crystal, symmetry, method, result, observed
RbEuHgSe₃, No. 63, r2SCAN+rVV10, largest sphere-integrated spin magnetic moment 6.45 μ_B; stabilization energy of the best altermagnetic state over the best competing magnetic state -9.5 meV per magnetic atom, -
Ta₂FeIr₉, No. 123, r²SCAN, largest sphere-integrated spin magnetic moment 3.38 μ_B, -
Sr₂Fe₂OSe₂F₂, No. 139, r²SCAN, largest sphere-integrated spin magnetic moment 3.22 μ_B; stabilization energy of the best altermagnetic state over the best competing magnetic state -46 meV per magnetic atom, -
Rb₂VSe₅, No. 5, r2SCAN+rVV10, largest sphere-integrated spin magnetic moment 0.92 μ_B, -
perovskite MnTiO₃, -, r2SCAN+U, largest sphere-integrated spin magnetic moment 4.18 μ_B; mean spin-splitting energy over the uppermost 1 eV of the occupied bands 0.033 eV; splitting between spin-up and spin-down bands averaged over the bottom 1 eV of empty states 0.017 eV; stabilization energy of the best altermagnetic state over the best competing magnetic state 0.5 meV per magnetic atom, "MnTiO3 (I, R-3): ordered moment 4.55 μB (for Mn, neutron diffraction)"
MgCoIn4, I4/mcm, r²SCAN, largest sphere-integrated spin magnetic moment 1.23 μ_B, -
La₈CoSn₂, No. 12, r²SCAN, largest sphere-integrated spin magnetic moment 0.47 μ_B, -
Y₂NpO₆, No. 71, r2SCAN+U, largest sphere-integrated spin magnetic moment 1.12 μ_B, -
SrLa₃Fe₄O₁₂, No. 6, r2SCAN+U, largest sphere-integrated spin magnetic moment 3.81 μ_B; stabilization energy of the best altermagnetic state over the best competing magnetic state -30 meV per magnetic atom, -
V₆PtAu, No. 200, r²SCAN, largest sphere-integrated spin magnetic moment 0.88 μ_B, -
Ni₇IrPt₄, No. 164, r²SCAN, largest sphere-integrated spin magnetic moment 1.01 μ_B, -
MgSbF₆, No. 148, r²SCAN, largest sphere-integrated spin magnetic moment 0.17 μ_B, -
Ti12PtAl3, P4/mmm, r²SCAN, largest sphere-integrated spin magnetic moment 0.31 μ_B; stabilization energy of the best altermagnetic state over the best competing magnetic state -0.5 meV per magnetic atom, -
Ba₂Co(AsO₄)₂, No. 2, r2SCAN+U, largest sphere-integrated spin magnetic moment 2.59 μ_B, -
Ce3AlVS7, P63, r²SCAN, largest sphere-integrated spin magnetic moment 2.18 μ_B; mean spin-splitting energy over the uppermost 1 eV of the occupied bands 0.002 eV; splitting between spin-up and spin-down bands averaged over the bottom 1 eV of empty states 0.004 eV; stabilization energy of the best altermagnetic state over the best competing magnetic state -0.7 meV per magnetic atom, -
CoRh₅Ir₆, No. 71, r²SCAN, largest sphere-integrated spin magnetic moment 2.06 μ_B, -
Mn₅Ir, No. 38, r²SCAN, largest sphere-integrated spin magnetic moment 3.70 μ_B, -
Rb₃Tl₃AgCl₈, No. 12, r2SCAN+rVV10, largest sphere-integrated spin magnetic moment 0.40 μ_B, -
TiVSb, No. 139, r²SCAN, largest sphere-integrated spin magnetic moment 1.02 μ_B; mean spin-splitting energy over the uppermost 1 eV of the occupied bands 0.169 eV; splitting between spin-up and spin-down bands averaged over the bottom 1 eV of empty states 0.17 eV; largest transport spin polarization 7 %, -
Ni(IO₃)₂, No. 4, r²SCAN, largest sphere-integrated spin magnetic moment 1.65 μ_B; stabilization energy of the best altermagnetic state over the best competing magnetic state -1.5 meV per magnetic atom, -
CaFe₅O₇, No. 63, r2SCAN+U, largest sphere-integrated spin magnetic moment 3.83 μ_B; stabilization energy of the best altermagnetic state over the best competing magnetic state -9.1 meV per magnetic atom, -
Ti₃Ga, No. 223, r²SCAN, largest sphere-integrated spin magnetic moment 0.45 μ_B, -
CoIr3, Pm-3m, r²SCAN, largest sphere-integrated spin magnetic moment 2.04 μ_B, -
Zr₆FeIn₂, No. 189, r²SCAN, largest sphere-integrated spin magnetic moment 1.60 μ_B, -
UIn₃, No. 221, r²SCAN, largest sphere-integrated spin magnetic moment 2.56 μ_B, ordered moment 1 μB (for U)
YUS4, C2/m, r2SCAN+rVV10, largest sphere-integrated spin magnetic moment 1.19 μ_B, -
Hf₅Co₄Pt, No. 123, r²SCAN, largest sphere-integrated spin magnetic moment 1.55 μ_B, -
Cr₃C₂, No. 63, r²SCAN, largest sphere-integrated spin magnetic moment 1.16 μ_B, -
RbZnTiCl₆, No. 5, r2SCAN+U+rVV10, largest sphere-integrated spin magnetic moment 0.83 μ_B, -
Ca₂IrN₂, No. 139, r²SCAN, largest sphere-integrated spin magnetic moment 0.19 μ_B, -
BaMnP2O7, P-1, r2SCAN+U, largest sphere-integrated spin magnetic moment 4.19 μ_B, -
RuBrF₃, No. 65, r2SCAN+rVV10, largest sphere-integrated spin magnetic moment 1.08 μ_B, -